PBEsol run on hcp zinc metal (P63/mmc), at 10 GPa finished: room-temperature resistivity = 5 μΩ-cm; vs experimental value: Zn (cph, P63/mmc) at ambient pressure: resistivity = 5.9 μΩ cm
r2SCAN run on hexagonal beryllium (P63/mmc), -1.2% uniaxial strain along [0001] finished: room-temperature resistivity = 3 μΩ-cm; vs experimental value: unstrained Be (P63/mmc): resistivity = 4.2 μΩ cm (293 K)
PBEsol run on epsilon-titanium(II) hydride (I4/mmm), +2.25% shear strain between [001] and [110] finished: room-temperature resistivity = 23 μΩ-cm; vs experimental value: unstrained TiH2 (Fm-3m): resistivity = 71 μΩ cm (polycrystal, 298 K, AC impedance at 10 Hz)
PBEsol run on AlB2-type HfB2 (P6/mmm), at 5 GPa finished: room-temperature resistivity = 4 μΩ-cm; vs experimental value: HfB2 (P6/mmm) at ambient pressure: resistivity = 11 μΩ cm
PBEsol run on tetragonal Zr2Ag (I4/mmm), +0.75% biaxial strain in the (001) plane finished: room-temperature resistivity = 26 μΩ-cm
PBEsol run on CdI2-type palladium ditelluride, -1.5% uniaxial strain along [11-20] finished: room-temperature resistivity = 18 μΩ-cm; vs experimental value: unstrained PdTe2 (P-3m1): resistivity = 23 μΩ cm (single crystal, 295 K, electrical transport)
r2SCAN run on CsCl-type ZrRu finished: room-temperature resistivity = 6 μΩ-cm
PBEsol run on HfZrCN (P3m1) finished: room-temperature resistivity = 26 μΩ-cm